Calculated properties

HSE06 run on Ga6Sr4O12Te (I-43m, #217), same cell size and shape as Sr4Al6O12Te finished: calculated Eg^dir = 3.517 eV
HSE06 run on Mg3Te2S (Cc, #9), at 0.5 GPa finished: calculated Eg^dir = 3.216 eV
PBEsol run on CsFrAt2 (P4/mmm, #123), (001) in-plane biaxial strain of +0.8% finished: calculated Eg^dir = 2.615 eV
HSE06 run on AlGa2ScN4 (P-42m, #111) finished: calculated Eg^dir = 4.138 eV
r2SCAN run on Zn5BeSSe5 (Pm, #6), at 0.5 GPa finished: calculated Eg^dir = 2.220 eV
HSE06 run on silver aluminum selenide (AgAlSe2) (P3m1, #156), uniaxial [1-100] strain of +1.5%, laterally clamped finished: calculated Eg^dir = 1.949 eV, strain energy per atom = 1.503 meV atom⁻¹, σ (uniaxial, tension positive) = 1.454 GPa; vs experiment: unstrained AgAlSe2 (I-42d): band gap = 2.55 eV
PBEsol run on strontium hexafluorotitanate (SrTiF6) (Fm-3m, #225), same cell size and shape as SrSnF6 finished: calculated Eg^dir = 4.823 eV
HSE06 run on AlCd2NO2 (Cmc2_1, #36) finished: calculated Eg^dir = 1.999 eV